First-principles data

Q: What does DFT (PBEsol) give for ScAg$_{2}$Al (space group Fm$\bar{3}$m, no. 225)?
A: The volume is 17.2 Å³/atom.
Experiment gives ScAg2Al (Fm-3m) a volume of 17.68 Å³/atom (diffraction).

Task: estimate the r2SCAN+D3(BJ)-ATM result for Mg2CdZn3O6 (space group P31m).
Answer: shear modulus (Hill average) 39.31 GPa, Young's modulus (Hill average) 107.5 GPa, highest zone-centre vibration of the computed cell 606.4 cm⁻¹, energy of mixing from CdZnO2 and MgZnO2 in the P3m1 structure -12.41 meV/atom, Poisson's ratio (Hill average) 0.367 and longitudinal speed of sound in a polycrystal 6.077 km/s

Task: estimate the DFT-LDA result for the (100) surface of VNbO$_{4}$ (space group P$\bar{4}$2$_{1}$m, no. 113) (d$_{slab}$ = 4.7 Å).
Answer: density of states within about 0.2 eV of the Fermi level 0.503 states/eV per atom, spin polarisation near the Fermi level 91.53 % and largest spin moment on one atom 1.627 μB

Task: estimate the WC result for a nanosheet of diantimony triselenide (Sb$_{2}$Se$_{3}$).
Answer: ionization energy 5.21 eV